{"formula": "half-Heusler titanium cobalt antimonide", "case": "under biaxial strain of +0.8% in the (001) plane", "xc": "GGA-PBEsol", "remark": "without LO-TO splitting", "highest optical phonon frequency at Γ [cm⁻¹]": 262, "experimental value": "unstrained TiCoSb (half-Heusler, F-43m): highest zone-centre phonon = 264 cm⁻¹ (300 K, Raman spectroscopy)"}